First-principles data

Calculations on monoclinic Ag3AlGa2S3Se3 [Cm] with r2SCAN+D3(BJ) yield a calculated band gap of 0.00 eV. With MACE-MPA-0 (machine-learned potential), we obtain for Ge3C [P3m1] a formation energy of 0.46 eV atom⁻¹. With SevenNet-0 (machine-learned potential), we obtain for tetragonal Cs2LiBiBr6 [P4/mmm] a lowest zone-center optical phonon frequency (negative if imaginary) of -97.53 cm-1. Experimentally, NbN (hexagonal epsilon, P63/mmc) has a bulk modulus of 373 GPa (ceramic, 300 K, ultrasonic measurements). With MACE-MPA-0+D3(BJ) (machine-learned potential), we obtain for NbN [I41md] a bulk modulus B of 399 GPa. With MACE-MPA-0 (machine-learned potential), we obtain for tetragonal InGa2P3 [I-4m2] (uniaxial strain ∥ [100]: -2.4%) a strain energy E_s of 4.383 meV per atom and a uniaxial tensile stress (negative in compression) of -2.582 GPa. With DFT-PBEsol, we obtain for orthorhombic Sr2SnS4 [Ama2] a CBM effective mass of 0.41 m0. With PW91, we obtain for CaMnO3 [P63/mmc] (remark: not the ground state) a net magnetization of 0.60 Bohr magnetons per atom. Calculations on monoclinic Sc3InN4 [C2/m] ((001)-plane biaxial strain: -1%) with revPBE yield a hole effective mass (harmonic mean over directions) of 0.593 m0. Calculations on hexagonal LiMg7 [P-6m2] with PET-OMat-S (machine-learned potential) yield an isotropic shear modulus μ (Hill approximation) of 19.30 GPa, an E_VRH of 48.00 GPa, an elastic stiffness constant C11 of 56.85 GPa, an elastic stiffness constant C12 of 21.24 GPa, an elastic stiffness constant C13 of 15.50 GPa and an elastic stiffness constant C33 of 62.27 GPa. Calculations on trigonal Ge2Sc2Te5 [P-3m1] ((0001)-plane biaxial strain: +1%) with rev-vdW-DF2 yield an a-axis length of 4.213 Å, a c-axis length of 16.94 Å, a crystallographic density D_x of 5.569 g/cm³, an average distance from each atom to its closest neighbor of 2.926 Å, a distance from germanium to the closest atom in its first coordination shell of 2.972 Å and a longest Ge–X distance (X = first-shell neighbor) of 3.004 Å. Calculations on monoclinic W3MnCo4P4 [Pm] ((010)-plane biaxial strain: -1.6%) with DFT-PBEsol yield a net magnetization of 0.18 Bohr magnetons per atom. With PET-OMat-S (machine-learned potential), we obtain for hexagonal Ta2MoN3 [P-6] a bulk modulus B of 306 GPa. Calculations on a sheet of Hg3AsSe4I (+1% biaxial strain in its plane) with DFT-PBEsol (remark: doubtful) yield a valence band maximum below the vacuum level of 5.75 eV. In the lab, CaGa2 (phase not stated) shows a melting point of 990 °C (congruent, thermal analysis). With DFT-PBEsol, we obtain for CaGa2 [Imma] a near-Fermi-level density of states (DOS, window half-width ≈ 0.2 eV) of 0.314 states/eV per atom and a melting point of 1183 K. Calculations on PtCd4 [Ccce] with DFT (LDA) yield a near-Fermi-level density of states (DOS, window half-width ≈ 0.2 eV) of 0.392 states/eV per atom. Calculations on LuTiAl2O6 [P4/mmm] with SevenNet-0 (machine-learned potential) yield a formation energy of -2.74 eV atom⁻¹. With rev-vdW-DF2, we obtain for hexagonal MoVP2I2 [P-6m2] (P = 1 GPa) an atomic volume of 23.1 Å³ per atom. With PET-OMAD-S (machine-learned potential), we obtain for hexagonal Ni3Sb [P63/mmc] ((0001)-plane biaxial strain: +0.5%) a lowest zone-center optical phonon frequency (negative if imaginary) of 102.9 cm-1. Calculations on monoclinic BeCd2HgTe4 [Pm] ((010)-plane biaxial strain: +0.75%) with AM05 yield a CBM effective mass of 0.07 m0. Calculations on SrMnPt [Imma] with DFT-PBE (remark: not the ground state) yield a net magnetization of 1.23 Bohr magnetons per atom. With mBJ, we obtain for tetragonal Ga5PAs4 [I-4] a CBM effective mass of 0.09 m0. Calculations on rhombohedral SnPt2Sb2Te6 [R3m] with rev-vdW-DF2 yield an atomic volume of 27.6 Å³ per atom. Calculations on monoclinic Al8As7Sb [Pm] (+2% biaxial strain in (001), no Poisson relaxation) with DFT-PBEsol yield a strain energy E_s of 8.882 meV per atom and a direction-averaged in-plane stress σ_ip (positive for tension) of 2.941 GPa. With DFT-PBEsol, we obtain for tetragonal HfZr2GeO8 [I-4] a formation energy of -3.15 eV atom⁻¹. Calculations on orthorhombic Sr2Pt5Cd5 [Amm2] with DFT-PBEsol yield a near-Fermi-level density of states (DOS, window half-width ≈ 0.4 eV) of 0.414 states/eV per atom. With DFT-PBEsol, we obtain for rhombohedral NaNCO [R3m] an ε_s of 4.4. Calculations on tetragonal ZrMnCu2 [P4mm] with DFT-PBEsol yield a near-Fermi-level density of states (DOS, window half-width ≈ 0.4 eV) of 0.882 states/eV per atom, a spin polarization near the Fermi level of -24.79 % and a highest spin moment of any atom of 3.299 μ_B. Calculations on trigonal InGaSc2N4 [P3m1] (ordered, space group P3m1, 10% unlike pairs) with RPBE (remark: doubtful: it includes the strain energy of another functional's geometry) yield a formation energy of -0.73 eV atom⁻¹. With DFT-PBEsol, we obtain for orthorhombic Fe2CoCu [Cmmm] (remark: doubtful) a unit-cell edge length b of 7.019 Å. Calculations on orthorhombic GeSiCSn [Pmm2] with PET-OMat-S (machine-learned potential) yield a formation energy of 0.42 eV atom⁻¹. With hybrid DFT (HSE06), we obtain for cubic CsRbAgAsCl6 [F-43m] a calculated minimum direct band gap of 3.245 eV. With PET-OMat-S (machine-learned potential), we obtain for AuAg2Pd3 [Amm2] an isotropic shear modulus μ (Hill approximation) of 41.27 GPa and an E_VRH of 112.1 GPa.